Ag$_2$Zn$_3$ (space group P$\bar{3}$m1, #164) / r²SCAN+SOC / atomic volume: 17.2 A^3/atom
GaAlB$_3$N$_5$ (space group R3m, #160), +1.5% biaxial strain in the (0001) plane / MS0 / atomic volume: 8.0 A^3/atom
ruthenium aluminide (RuAl) (space group Pm, #6) / MACE-MPA-0 (machine-learned potential) / atomic volume: 13.9 A^3/atom [lab value: RuAl (Pm-3m): volume = 13.39 Å³/atom (diffraction)]
Zr$_3$TiO$_8$ (space group P$\bar{4}$3m, #215) / PBEsol / atomic volume: 10.8 A^3/atom
orthorhombic lanthanum indate (space group Pnma, #62), -1.5% uniaxial strain along [100] / PBEsol / atomic volume: 13.9 A^3/atom [lab value: unstrained LaInO3 (Pnma): volume = 13.97 Å³/atom (295 K, diffraction)]
Rb$_2$AuH (space group R$\bar{3}$m, #166) / MS1 / atomic volume: 36.1 A^3/atom
FeCu$_5$Pt$_2$ (space group I4/mmm, #139) / MACE-MPA-0 (machine-learned potential) (remark: not the ground state) / atomic volume: 13.1 A^3/atom
RbIn$_2$TlSe$_4$ (space group P$\bar{6}$m2, #187), -1% biaxial strain in the (10-10) plane / PBEsol / atomic volume: 26.8 A^3/atom
SrZrN$_2$ (space group R$\bar{3}$m, #166) / r²SCAN / atomic volume: 14.6 A^3/atom
full-Heusler TaFe2Al (space group Fm-3m), at 16 GPa / EAM (force field) / atomic volume: 12.5 A^3/atom
Ga$_3$Al$_2$N$_4$P (space group Cm, #8), -2% biaxial strain in the (010) plane / PET-OMat-S (machine-learned potential) / atomic volume: 12.4 A^3/atom
Ga7P2Bi4Sb (space group R3m) / PBEsol / atomic volume: 27.7 A^3/atom